First-principles data

Sr$_{2}$SeS [P4/mmm, #123] was studied in r2SCAN+D3(BJ), where its average electron effective mass equals 0.40 mₑ.

Within RPBE+D3+U, the (010) facet of MgZn$_{3}$O$_{4}$ [Cm, #8] (4.9 Å thick film) (remark: doubtful: it includes the strain energy of another functional's geometry) is found to have a γ$_{surf}$ of 1.41 J m⁻².

Within MACE-MPA-0 (machine-learned potential), LaCuOSe [P4/nmm, #129] is found to have a ΔH$_{f}$ of -2.10 eV per atom.

Within SevenNet-l3i5 (machine-learned potential), Cu2Sb-type MnAlGe [P4/nmm, #129] is found to have a volume per atom of 14.9 A^3/atom. Measurements on MnAlGe (P4/nmm) find a volume of 15.15 Å³/atom (diffraction).

Within PBE, the (11$\bar{2}$0) facet of AgCuAl$_{3}$ [P3m1, #156] (6.4 Å thick film) is found to have a γ$_{surf}$ of 0.82 J m⁻².

Within HSE06@PBE, the (001) facet of InSe [Pnnm, #58] (6.2 Å thick film) is found to have an electron affinity (EA) of 4.57 eV. As measured, InSe (layered, R3m) has an electron affinity of 4.45 eV (few layers).

Within PBE, Co$_{2}$CuAg [P$\bar{6}$m2, #187] is found to have an electronic density of states near the Fermi level (within about 0.4 eV) of 1.013 states/eV per atom, a spin polarisation of the electronic states near the Fermi level of -67.58 % and a maximum spin magnetic moment on a single atom of 1.785 Bohr magnetons.

Within PBEsol, a neutral Nb vacancy defect in delta′-NbN [P6$_{3}$/mmc, #194] (36-atom cell, N-rich growth conditions) is found to have a defect formation energy of -0.39 eV.